First-principles data

Calculations on BaGdO (space group P4/nmm, #129) with r2SCAN meta-GGA yield a volume of 35.1 Å³/atom.

Calculations on Mo₂OBr₂ (space group C2/m, #12) with r²SCAN+U+rVV10 yield a volume of 23.1 Å³/atom.

Calculations on NiGeWO₆ (space group P4₂nm, #102) with r²SCAN+U yield a volume of 10.3 Å³/atom.

With r2SCAN meta-GGA, we obtain for La₃Hf₄N₃ (space group P2₁/c, #14) a volume of 19.4 Å³/atom.

With r2SCAN meta-GGA, we obtain for Sc₂InN₂ (space group P4/nmm, #129) a volume of 14.4 Å³/atom.

With r²SCAN+rVV10, we obtain for BiAl₂O₅ (space group P2₁/m, #11) a volume of 11.0 Å³/atom.

With r2SCAN meta-GGA, we obtain for SrW₃ (space group P3̄m1, #164) a volume of 26.9 Å³/atom.

With r²SCAN+rVV10, we obtain for silicon monoselenide (SiSe) (space group P4̄m2, #115) a volume of 23.5 Å³/atom.

Calculations on C15 LuCo₂ with r2SCAN meta-GGA yield a volume of 14.7 Å³/atom. In experiments on it, the volume is 15.06 Å³/atom (diffraction).

With r²SCAN+rVV10, we obtain for CuRu2OI6 (space group P2/c) a volume of 29.3 Å³/atom.

Calculations on YBeZn₄ (space group P6̄m2, #187) with r2SCAN meta-GGA yield a volume of 15.5 Å³/atom.

With r²SCAN+rVV10, we obtain for GdBi3O6 (space group R-3m) a volume of 15.9 Å³/atom.